Simulation summary

compound, symmetry, experimental value, method, result
rhombohedral Nb2Cr3Mn, "R-3m, no. 166", -, DFT-r2SCAN, Nb 4d PDOS at EF (states/eV/Nb atom) 0.63; Cr 3d PDOS at EF (states/eV/Cr atom) 0.63; Mn 3d PDOS at EF (states/eV/Mn atom) 0.67
monoclinic MnGa2I4Br4, "C2/m, no. 12", -, r2SCAN+U+rVV10, nearest-neighbour Ga–Br distance 2.39 angstrom; nearest-neighbour Ga–I distance 2.50 angstrom; nearest-neighbour Mn–Br distance 2.69 angstrom
tetragonal Y2Pd3GaAl4, "P-4m2, no. 115", -, DFT-r2SCAN, average partial charge on yttrium by Bader partitioning 1.74 e; average partial charge on palladium by Bader partitioning -2.64 e; average partial charge on gallium by Bader partitioning -1.15 e; average partial charge on aluminum by Bader partitioning 1.40 e
tetragonal Ba2Ag4SnBi3, "P-4m2, no. 115", -, r2SCAN+rVV10, ρλ along the worst axis 61.4 ×10⁻¹⁶ Ω m²
monoclinic Ag2NiSnF8, "P2/m, no. 10", -, r2SCAN+U shifted to the HSE06 gap, refractive index in the long-wavelength limit 1.57; high-frequency dielectric constant 2.45; refractive index n (λ = 589 nm) 1.59; double refraction at long wavelengths 0.042; birefringence Δn at 589 nm 0.047; Abbe number 35
trigonal BaVTeO6, "P-31c, no. 163", -, DFT-r2SCAN, maximum local spin magnetic moment μ_spin within a sphere 0.77 μ_B
orthorhombic AlSnO(BO3), "Pnma, no. 62", "band gap 3.73 eV (powder, UV/Vis diffuse reflectance)", DFT-HSE06, calculated minimum direct energy gap 3.66 eV; calculated band gap in the presence of spin-orbit coupling 3.64 eV; calculated smallest direct gap including spin–orbit coupling (SOC) 3.64 eV
KNi2S2, I4/mmm, -, DFT-r2SCAN, ρλ along the worst axis 42.5 ×10⁻¹⁶ Ω m²; spin polarization of the current -63 %
Zn(NO3)2, R-3, -, DFT-r2SCAN, average electron effective mass 9.80 mₑ
tetragonal Ba2GaBi4, "I4/mmm, no. 139", -, r2SCAN+rVV10, Ba 5d PDOS at EF (states/eV/Ba atom) 0.25; Ga 4s PDOS at EF (states/eV/Ga atom) 0.022; Ga 4p PDOS at EF (states/eV/Ga atom) 0.26; Bi 6s PDOS at EF (states/eV/Bi atom) 0.036; Bi 6p PDOS at EF (states/eV/Bi atom) 0.50
orthorhombic BaSrGe, "Pnma, no. 62", -, DFT-r2SCAN, mean Ba Bader volume 33.5 Å^3; mean Sr Bader volume 23.1 Å^3; mean Ge Bader volume 52.9 Å^3
orthorhombic La2IrS5, "Pbam, no. 55", -, DFT-r2SCAN, magnitude of ms(Ir) with SOC 0.12 μ_B; total spin magnetic moment with spin-orbit coupling 0.26 μB per formula unit